First-principles data

crystal  symmetry  method  cell volume per atom [Å^3/atom]  measured
tetragonal AuBr3  No. 140  r2SCAN+rVV10  31.1  AuBr3 (P21/c): volume = 30.66 Å³/atom (diffraction)
orthorhombic NaMg2Se2Cl  No. 36  DFT (r2SCAN)  26.6  -
cubic LiMgIrH6  No. 216  DFT (r2SCAN)  8.0  -
monoclinic NaCu3Se2  No. 12  r2SCAN+rVV10  17.5  -
monoclinic RbS2  No. 5  r2SCAN+rVV10  29.5  -
rhombohedral ScTa4C3  No. 166  DFT (PBEsol)  13.3  -
rhombohedral Tl3SbS3  No. 160  r2SCAN+rVV10  27.6  -
trigonal Th2RuI2  No. 164  rev-vdW-DF2  32.9  -
monoclinic MgAl2Ge3  No. 10  DFT (r2SCAN)  17.8  -
NbO(PO4)  Imm2  DFT (r2SCAN)  12.0  NbO(PO4) (P4/n): volume = 11.97 Å³/atom (298 K, diffraction)
tetragonal Rb2Cd3SnBi4  No. 115  r2SCAN+rVV10  34.1  -
Li2Mo2O7  C2/m  DFT (r2SCAN)  13.1  -
CaY2H4O2  Imm2  r2SCANh  12.8  -
hexagonal SrYAl2Si2  No. 194  DFT (r2SCAN)  22.5  -
CaLaN2H  Pmn21  r2SCAN+rVV10  14.2  -
BiThO3(IO3)  P21/c  r2SCAN+D4  14.7  -
orthorhombic TaH  No. 66  DFT (r2SCAN)  10.2  -
tetragonal Ir4PtBe7  No. 123  DFT (PBE)  10.6  -
hexagonal WRh3  No. 194  DFT (r2SCAN)  14.0  volume = 14.00 Å³/atom (diffraction)
triclinic LiBeH2(BH4)  No. 1  DFT (PBE)  12.4  -
monoclinic TlCa2SbTe4  No. 11  r2SCAN+rVV10  32.8  -
rhombohedral BiAlTe  No. 166  r2SCAN+D4  34.7  -
Pd2Cu3Hg4In  P4/mmm  DFT (r2SCAN)  16.7  -
cubic Li2MgZn  No. 216  DFT (PBEsol)  16.9  -
rhombohedral PdPtTe3  No. 166  vdW-DF-cx  23.5  -
rhombohedral Nb2V3Ga  No. 166  DFT (r2SCAN)  15.3  -
orthorhombic Ba2GeS4  No. 62  r2SCAN+rVV10  26.9  volume = 26.92 Å³/atom (diffraction)
trigonal PdHfS4  No. 164  r2SCAN+rVV10  20.6  -
Si2AsH  Pnma  r2SCAN+D4  18.8  -
rhombohedral Ba3B2Se6  No. 167  r2SCAN+rVV10  29.5  -
monoclinic PaSbO4  No. 8  DFT (r2SCAN)  13.8  -
alpha-Cs3Sb2Cl9  P-3m1  r2SCAN+rVV10  32.1  Cs3Sb2Cl9 (P321): volume = 33.68 Å³/atom (diffraction)